We ran DFT (r2SCAN) on Al$_{3}$Ga$_{4}$Sb$_{7}$ (R3m, #160) (remark: without LO-TO splitting) and found that its highest optical phonon frequency at Γ is 330 1/cm.

We ran TM on AuGeAs$_{2}$ (C2/m, #12) and found that its computed VBM–CBM gap is 0.0 eV.

We ran DFT (PBEsol) on NaScRuH6 (F-43m) and found that its bulk elastic modulus is 78 GPa.

When Pb3SrO4 (Cmmm) is calculated with DFT (PBEsol), the average volume per atom is 17 A^3/atom.

Measurements on unstrained V2ZnO6 (C2/m) find a smallest direct gap of 2.6 eV (powder, diffuse reflectance). We ran hybrid DFT (HSE06) on V$_{2}$ZnO$_{6}$ (Amm2, #38) ((001) biaxial strain, ε = +2%) and found that its computed minimum direct energy gap is 3.437 eV.

When BaCaCu2Zn2 (P-3m1) (on the lattice of BaCaAg2Zn2) is calculated with r2SCAN+SOC, the near-Fermi-level density of states (DOS, window half-width ≈ 0.2 eV) is 0.621 states/eV per atom.

We ran rev-vdW-DF2 on Mg$_{4}$CaSrP$_{2}$As$_{2}$ (Cm, #8) (remark: doubtful) and found that its conduction-band effective mass is 0.38 m0.

When Hf$_{4}$P (Pm-3m, #221) is calculated with DFT (r2SCAN), the E$_{f}$ is -0.3 eV/atom.

In the lab, RbCN (Cc) shows a = 7.8, b = 4.876, c = 9.527 Å (4 K, neutron powder diffraction, on the paper's own axes). When monoclinic RbCN (Cc, #9) is calculated with DFT (PBEsol) (remark: doubtful), the a-axis length is 7.771 Å, the lattice parameter b is 4.525 Å, the c-axis lattice parameter is 9.266 Å and the lattice parameter β (conventional cell) is 106.9 deg.

When Ti$_{6}$N (P-31m, #162) ((0001) biaxial strain, ε = +1%) is calculated with MS2, the near-Fermi-level density of states (DOS, window half-width ≈ 0.2 eV) is 0.747 states/eV per atom.

We ran hybrid DFT (HSE06) on ScVSi (P4/nmm) and found that its magnetization M is 0.2 μB/atom.

We ran DFT (r2SCAN) on Hg3ZnTe4 (I-42m) (remark: without LO-TO splitting) and found that its highest optical phonon frequency at Γ is 169 1/cm.

We ran DFT (PBEsol) on SrCs$_{2}$Ge$_{2}$Se$_{2}$S$_{2}$ (C2/m, #12) and found that its conduction-band effective mass is 0.30 m0.

When In$_{4}$AuPd (P4/mmm, #123) is calculated with HSEsol, the near-Fermi-level density of states (DOS, window half-width ≈ 0.2 eV) is 0.283 states/eV per atom, the polycrystalline shear modulus in the Voigt-Reuss-Hill approximation is 35.60 GPa, the modulus of elasticity (Hill average) is 94.44 GPa, the single-crystal elastic constant C11 is 139.2 GPa, the single-crystal elastic constant C12 is 64.37 GPa and the single-crystal elastic constant C13 is 69.92 GPa.

When NbCsCl$_{6}$ (R-3m, #166) is calculated with hybrid DFT (HSE06), the average volume per atom is 34 A^3/atom.

We ran DFT (r2SCAN) on Ni$_{3}$MgS$_{4}$ (P-43m, #215) (sheared by +4.5% between the [001] and [110] axes) and found that its mean nearest-neighbor separation is 2.260 Å, its minimum first-shell distance around Mg is 2.323 Å and its largest Mg–ligand distance in the first coordination shell is 2.587 Å.

When Al$_{3}$PtNb$_{2}$ (P3m1, #156) is calculated with DFT (r2SCAN), the E$_{f}$ is -0.3 eV/atom.

We ran DFT (r2SCAN) on Zn$_{3}$MoTi$_{2}$ (P4/mmm, #123) and found that its phonon resistivity ρ$_{ph}$ parallel to c at T = 300 K is 49.36 μΩ-cm, its electron-phonon coupling strength λ is 0.466 and its electron mean free path at 300 K is 6.353 nm.

We ran MGGAC on Na2ZrCl6 (R-3) (remark: doubtful) and found that its conduction-band effective mass is 3.91 m0.

We ran hybrid DFT (HSE06) on PbGe2Si3N8 (R-3m) and found that its computed VBM–CBM gap is 2.0 eV.

We ran DFT (PBEsol) on Cd2MgSeTe2 (Cm) and found that its shear sound speed (polycrystalline) is 1.638 km s⁻¹ and its Debye temperature (elastic) is 173.4 K.

When Sr$_{2}$SeTe (R-3m, #166) is calculated with PBEsol on HSE06 bands with spin–orbit coupling, the directionally averaged electron mobility at 300 K is 57.25 cm2/V·s, the electron mobility perpendicular to the c axis at 300 K is 57.55 cm2/V·s, the electron mobility μ$_{e}$ in the c direction at 300 K is 56.64 cm2/V·s, the p-type carrier mobility at 300 K (orientational average) is 39.25 cm2/V·s, the in-plane (ab) hole mobility at 300 K is 46.75 cm2/V·s and the c-axis hole mobility at 300 K is 24.26 cm2/V·s.

We ran DFT (LDA) on half-Heusler PtHfGe (under uniaxial strain of +1.2% in the [001] direction) and found that its strain energy per atom is 1.046 meV per atom and its longitudinal stress in uniaxial tension (+) or compression (−) is 1.546 GPa.

When RhAuCu4 (F-43m) is calculated with optB86b-vdW, the average volume per atom is 13 A^3/atom.